According to r2SCAN meta-GGA, tetragonal Al₂InMn (P4/nmm) has a volume of 17.4 Å³/atom.
According to r2SCAN meta-GGA, trigonal Al₃B (P-3) has a volume of 13.9 Å³/atom.
According to r2SCAN meta-GGA, monoclinic Cu₂LaO₄ (C2/c) has a volume of 12.0 Å³/atom.
According to r²SCAN+rVV10, orthorhombic BiGaO₅C (Cmcm) has a volume of 11.9 Å³/atom.
At the r²SCAN+rVV10 level, La2Pd2S5 (Amm2) shows a volume of 22.2 Å³/atom.
According to r2SCAN meta-GGA, monoclinic gallium phosphate (GaPO₄) (P2₁) has a volume of 13.5 Å³/atom. As measured, GaPO4 (P3121) has a volume of 12.74 Å³/atom (293 K, diffraction).
At the r2SCAN meta-GGA level, α-magnesium hydride (P4₂/mnm) shows a volume of 10.0 Å³/atom. In the lab, it shows a volume of 10.27 Å³/atom (diffraction).
According to r²SCAN+rVV10, rhombohedral ScLa₃As₄ (R-3m) has a volume of 27.0 Å³/atom.
According to r2SCAN meta-GGA, Fe4CoPd3 (Im-3m) has a volume of 13.4 Å³/atom.
At the r²SCAN+rVV10 level, trigonal Bi₂PbAg₂Ba₂Te₄ (P-3m1) shows a volume of 36.0 Å³/atom.
At the r2SCAN meta-GGA level, monoclinic Zr₂Si₇ (C2/m) shows a volume of 19.1 Å³/atom.
At the r2SCAN meta-GGA level, tetragonal Co₃ScBa (P4/nmm) shows a volume of 23.6 Å³/atom.